Computed values

[HSE06] SrAl12O19 (P63/mmc): calculated min. direct gap = 6.57 eV; vs expt.: band gap 7.6 eV (magnetoplumbite, approximate)
[r2SCAN] tetragonal silver magnesium gallium telluride (AgMg₂GaTe₄) (I-4): calculated min. direct gap = 1.52 eV
[HSE06] PbFCl-type calcium hydride bromide: calculated min. direct gap = 5.19 eV, calculated band gap including spin-orbit coupling = 5.14 eV
[HSE06] monoclinic silver platinum selenide (AgPt₂Se₄) (P2/m): calculated min. direct gap = 1.15 eV
[r2SCAN+U] CuMnPO4 (Cmcm): calculated min. direct gap = 2.80 eV
[HSE06] monoclinic Ba1 P2 Si1 (C2/c): calculated min. direct gap = 1.45 eV
[HSE06] monoclinic sodium rhenium oxide (Na₅ReO₆) (C2/m): calculated min. direct gap = 3.74 eV
[HSE06] monoclinic In1 Sb2 Se1 (C2/m): calculated min. direct gap = 0.82 eV
[HSE06] Ca3Ga3N5 (P-1): calculated min. direct gap = 2.91 eV, calculated band gap including spin-orbit coupling = 2.91 eV
[HSE06] trigonal hafnium tungstate (P-3m1): calculated min. direct gap = 5.40 eV, mass per unit volume = 5.81 g/cc, decomposition energy ΔE_d (compound minus competing phases) = 11 meV atom⁻¹
[HSE06] monoclinic cadmium tetraphosphide (P2₁/c): calculated min. direct gap = 1.22 eV, calculated band gap including spin-orbit coupling = 1.03 eV, mass per unit volume = 3.80 g/cc; vs expt.: band gap 1.15 eV (monoclinic, polycrystal, thermal gap from electrical measurements, resistivity and Hall constant), density 3.9 g/cm³ (monoclinic)
[r2SCAN+U] monoclinic barium yttrium iron oxide (Ba₂YFeO₅) (P2₁/c): calculated min. direct gap = 3.27 eV
[HSE06] tetragonal magnesium zinc telluride (MgZn₃Te₄) (I-42m): calculated min. direct gap = 2.46 eV, calculated band gap including spin-orbit coupling = 2.16 eV; vs expt.: MgZn3Te4 (alloy, F-43m): band gap 2.4 eV (UV-vis-NIR transmittance)
[r2SCANh] orthorhombic barium chlorate (Fdd2): calculated min. direct gap = 7.02 eV, calculated band gap including spin-orbit coupling = 6.91 eV, mass per unit volume = 3.32 g/cc, decomposition energy ΔE_d (compound minus competing phases) = 162 meV atom⁻¹
[HSE06] monoclinic cesium uranium niobium oxide (CsUNbO₆) (P2₁/c): calculated min. direct gap = 4.27 eV
[HSE06] monoclinic yttrium bismuth oxide (YBiO₄) (P2/c): calculated min. direct gap = 2.21 eV